Computed values

VZnGa2 [I-4m2]
functional: vdW-DF3-opt2
cell volume per atom: 14.3 Å³ per atom

HfZr2Mg3 [I4/mmm, #139], under biaxial strain of -1% in the (110) plane
functional: DFT-PBEsol
cell volume per atom: 20.9 Å³ per atom

ZrTi2MoN4 [R3m], -1% biaxial strain in the (0001) plane
functional: DFT-PBEsol
cell volume per atom: 9.9 Å³ per atom

V3MoC4 [I4/mmm, #139]
functional: DFT (r2SCAN)
cell volume per atom: 9.3 Å³ per atom

CsCl-type strontium sulfide, under 3 GPa pressure
functional: AM05
cell volume per atom: 22.5 Å³ per atom
experiment: SrS (Fm-3m) at ambient pressure: volume 27.26 Å³/atom (diffraction)

Ru4Cu3Al3 [Cm], -0.8% biaxial strain in the (001) plane
functional: DFT-PBEsol
cell volume per atom: 12.9 Å³ per atom

strontium metatantalate (SrTa2O6) [C2/m, #12], under biaxial strain of +1% in the (100) plane
functional: hybrid DFT (HSE06)
cell volume per atom: 15.0 Å³ per atom
experiment: unstrained SrTa2O6 (Pnma): volume 13.12 Å³/atom (diffraction)

Ca2NiAu3Ga4 [P-4m2, #115], under biaxial strain of +2.4% in the (100) plane
functional: r²SCAN+rVV10
cell volume per atom: 19.3 Å³ per atom

barium digermanide (BaGe2) [I4/mmm, #139]
functional: DFT (r2SCAN)
cell volume per atom: 25.9 Å³ per atom
experiment: BaGe2 (I41/amd): volume 27.76 Å³/atom (diffraction)

EuSrTi2O6 [I-42m, #121], under 6 GPa pressure
functional: DFT-PBEsol
cell volume per atom: 11.3 Å³ per atom

δ-AuSn, +1.5% strain applied along the [0001] axis
functional: PET-OMAD-S (machine-learned potential)
cell volume per atom: 22.6 Å³ per atom
experiment: unstrained AuSn (P63/mmc): volume 22.35 Å³/atom (diffraction)

ScSbLa2O6 [R3, #146]
functional: DFT (r2SCAN)
cell volume per atom: 14.4 Å³ per atom

M'-lutetium tantalate
functional: DFT-PBEsol
cell volume per atom: 11.8 Å³ per atom
experiment: volume 11.92 Å³/atom (diffraction)

LuV2 [P6/mmm, #191]
functional: MS-PBEl
cell volume per atom: 17.8 Å³ per atom

Ba2Au3In4Ga [P-4m2, #115], under biaxial strain of -1% in the (100) plane
functional: PET-OMat-S (machine-learned potential)
cell volume per atom: 27.0 Å³ per atom

Pt6Ag2Zn [Fmmm, #69], under biaxial strain of +2.4% in the (001) plane
functional: DFT-PBEsol
cell volume per atom: 15.3 Å³ per atom

MnB2GeO6 [R-3, #148], collinear AFM, moments changing sign from one (10-10) plane to the next
functional: HISS
cell volume per atom: 9.1 Å³ per atom

NbMo2Te6 [P-6m2]
functional: r²SCAN+rVV10
cell volume per atom: 27.2 Å³ per atom

Sr4Al5Cd [Amm2, #38]
functional: DFT (r2SCAN)
cell volume per atom: 30.1 Å³ per atom

LuInSn2 [P4/nmm]
functional: r²SCAN+SOC
cell volume per atom: 24.5 Å³ per atom

Sb4Ta2O11 [P-1, #2], under biaxial strain of -1.5% in the (001) plane
functional: MACE-MPA-0+D3(BJ) (machine-learned potential)
cell volume per atom: 14.2 Å³ per atom

MgZrSe2 [P63/mmc]
functional: SCAN
cell volume per atom: 20.1 Å³ per atom

Ca3Zn3Hg [Imm2, #44]
functional: DFT (r2SCAN)
cell volume per atom: 25.1 Å³ per atom

HfZrMo4O16 [C2, #5], under biaxial strain of -1% in the (001) plane
functional: DFT (r2SCAN)
cell volume per atom: 12.8 Å³ per atom